Computed values

With B3LYP, of the electrons alone, at long wavelengths, we obtain for CaGe3Se4 [R3] a birefringence Δn of 0.126 and an optical refractive index of 2.893.
Calculations on La4O24Pb4Ti7 [P-3] with r2SCANh, of the electrons alone, at long wavelengths yield a birefringence Δn of 0.142 and an optical refractive index of 2.418.
Calculations on La2Cu2O5 [Pbam] with HSE06, on the structure from r2SCAN+U, of the electrons alone, at long wavelengths yield a birefringence Δn of 0.179 and an optical refractive index of 2.299.
With HSE06, on the structure from r2SCAN+U, of the electrons alone, at long wavelengths, we obtain for O13Ti8 [R-3] a birefringence Δn of 0.047 and an optical refractive index of 2.307.
Calculations on CdF5Lu [C2/c] with PBE0, of the electrons alone, at long wavelengths yield a birefringence Δn of 0.023 and an optical refractive index of 1.452.
Calculations on GdO3Sc [Pnma] with HSE06, on the structure from r2SCAN, of the electrons alone, at long wavelengths yield a birefringence Δn of 0.049 and an optical refractive index of 2.051. In experiments on GdO3Sc (Pnma), the refractive index is 2.17 (film, ellipsometry at 400 nm).
With r2SCAN, of the electrons alone, at long wavelengths, we obtain for O2Si [P-62c] a birefringence Δn of 0.023 and an optical refractive index of 1.365. Experiment gives O2Si (amorphous, fused silica) a refractive index of 1.459 (fiber). Experiment gives O2Si (quartz, P3121) a size of the birefringence of 0.009 (approximate value).
With r2SCANh, of the electrons alone, at long wavelengths, we obtain for BiS3Sc [Pnma] a birefringence Δn of 0.022 and an optical refractive index of 3.005.